First-principles data

RbNiAlF6 [Imma] / r²SCAN / largest local spin magnetic moment μ_spin: 1.770 μB
MoSeTe [P-6m2] / PET-MAD-S 1.6+D3(BJ) (machine-learned potential) / E_form: -0.51 eV/atom
Na2FBr [Pmmn, no. 59], -2.4% biaxial strain in (100), no Poisson relaxation / GGA-PBE / average nearest-neighbor distance: 2.476 Å / shortest Na nearest-neighbour distance: 2.326 Å / largest Na–ligand distance in the first coordination shell: 2.465 Å
titanium oxide TiO2 [Fd-3m, no. 227] / PET-OMAD-S+D3(BJ) (machine-learned potential) / volume per atom: 23.9 Å3/atom [observed: TiO2 (P42/mnm): volume = 10.41 Å³/atom (diffraction)]
Y2TaNbO8 [P-4m2], -1.5% biaxial strain in the (100) plane, other dimensions held / GGA-PBEsol / direction-averaged in-plane stress σ_ip (positive for tension): -6.360 GPa
ordered Hf0.75Ti0.25C [Cmmm, no. 65] / GGA-PBEsol / cell length a: 6.417 Å / lattice parameter b: 9.073 Å / unit-cell edge length c: 3.214 Å / mass density: 11.21 g/cm³ / average nearest-neighbor distance: 2.251 Å
InPO4 [P3121] / GGA-PBEsol / electron effective mass m*: 0.49 m0
Nb2TaCN2 [C2, no. 5], +3.6% biaxial strain in (100), no Poisson relaxation / DFT-LDA (remark: doubtful: the k-mesh, or the interpolation on it, may be too coarse) / electronic density of states near the Fermi level (within about 0.2 eV): 0.469 states/eV per atom
Cd2HgSe3 [I-4m2] / SevenNet-0 (machine-learned potential) / frequency of the lowest Γ-point optical mode (negative values denote imaginary frequencies): 25.23 1/cm
ordered AlSb0.5As0.5 [R3m, no. 160], (0001) biaxial strain, ε = -2.4% / GGA-PBE (remark: without LO-TO splitting) / maximum zone-center phonon frequency (no LO-TO splitting): 356 1/cm
intermetallic Au2AgSn3 [P-3m1, no. 164] / GGA-PBEsol / frequency of the lowest Γ-point optical mode (negative values denote imaginary frequencies): 28.59 1/cm
zinc-blende InP, (001) biaxial strain, ε = -2% / rev-vdW-DF2 / strain energy: 5.704 meV atom⁻¹ / direction-averaged in-plane stress σ_ip (positive for tension): -1.779 GPa